First-principles data

B1 N1 (P-6m2) (-3% (0001) biaxial strain) was studied in HSE06@PBE, where its computed electronic band gap equals 5.8 eV. In experiments on unstrained B1 N1 (P-6m2), the optical gap is 6.04 eV (deep-UV cryogenic micro-photoluminescence of the exciton).

Within DFT (LDA), rock-salt LaSb (Fm-3m) is found to have a computed electronic band gap of 0.0 eV. Measurements on it find a band gap of 0 eV (NaCl type, a metal, no gap).

Ba1 F6 Ti1 (R-3m) was studied in DFT (r2SCAN), where its computed electronic band gap equals 5.0 eV.

zinc-blende AlP (F-43m) (+2.4% uniaxial strain along [001], other dimensions held) was studied in GW (G0W0@PBE), where its computed electronic band gap equals 2.3 eV. Experimentally, unstrained AlP (zinc blende, F-43m) has a band gap of 2.43 eV (298 K).